1. ordered Ga0.75Al0.25P (P3m1), -2% uniaxial deformation along [0001]: DFT-LDA volume 20 Å³/atom
2. ordered Sn0.2Ge0.4Si0.4 (R3m), at 1 GPa: MACE-MPA-0 (machine-learned potential) volume 24 Å³/atom
3. aluminum nitride: CHGNet 0.3.0+D3(BJ) (machine-learned potential) volume 10 Å³/atom [measured: volume = 10.43 Å³/atom (diffraction)]
4. ordered RuGe0.75Si0.25 (R3), (0001) plane strained biaxially by -0.75%: r²SCAN volume 14 Å³/atom
5. Mg2HfTiO6 (I4mm): SevenNet-0 (machine-learned potential) volume 14 Å³/atom
6. silver: optB86b-vdW volume 17 Å³/atom [measured: volume = 17.05 Å³/atom (293 K, diffraction)]
7. titanium tungsten aluminum carbide Ti2W2AlC3 (P3m1), (0001) plane strained biaxially by +1.5%: PET-OMat-S (machine-learned potential) volume 12 Å³/atom
8. calcite-type nickel carbonate, +2% uniaxial deformation along [11-20]: GGA-PBEsol volume 9 Å³/atom [measured: unstrained NiCO3 (R-3c): volume = 9.05 Å³/atom (diffraction)]
9. Ta (Pm-3n): optB88-vdW volume 19 Å³/atom [measured: Ta (P-421m): volume = 18.44 Å³/atom (295 K, diffraction)]
10. cobalt nickel silicide CoNi4Si10 (Immm), +1% uniaxial deformation along [001]: PW91 volume 13 Å³/atom
11. TiTaNb2N4 (P3m1): PET-MAD-S 1.6 (machine-learned potential) volume 11 Å³/atom
12. Co-Cu compound CoCu (P-6m2), (10-10) plane strained biaxially by +1.5%: MACE-MPA-0 (machine-learned potential) volume 12 Å³/atom
13. NbTaC2 (R-3m): GGA-PBEsol volume 11 Å³/atom
14. ScIn2GaO6 (R3), -1.2% biaxial strain in the (0001) plane: DFT-LDA volume 11 Å³/atom
15. Nb-Ni compound NbNi3 (Pm-3m), at 7.5 GPa: PET-OMat-S (machine-learned potential) volume 12 Å³/atom [measured: NbNi3 (Pmmn) at ambient pressure: volume = 12.44 Å³/atom (diffraction)]
16. Rh-Co compound RhCo2 (P-6m2), +1% uniaxial deformation along [0001]: GGA-PBE volume 12 Å³/atom
17. Ba-Ag compound Ba3Ag2 (R-3), +1% uniaxial deformation along [11-20]: GGA-PBEsol volume 39 Å³/atom
18. CoNiSi2 (P4/mmm), -2.4% biaxial strain in the (100) plane: GGA-PBEsol volume 11 Å³/atom
19. gold gallium selenide AuGaSe2 (P3m1), at 3 GPa: GGA-PBE volume 25 Å³/atom
20. Ag2HBr (P4/nmm): PBE+D3 volume 18 Å³/atom
21. Zr3CN2 (C2/m): PET-OMat-S (machine-learned potential) volume 12 Å³/atom
22. La3Tl (Pm-3m): GGA-PBE volume 33 Å³/atom [measured: volume = 32.39 Å³/atom (diffraction)]
23. ordered Cs0.5K0.5F (R-3m): DFT-LDA volume 21 Å³/atom
24. zinc telluride, (001) plane strained biaxially by +2%: r²SCAN volume 29 Å³/atom [measured: unstrained ZnTe (F-43m): volume = 28.08 Å³/atom (diffraction)]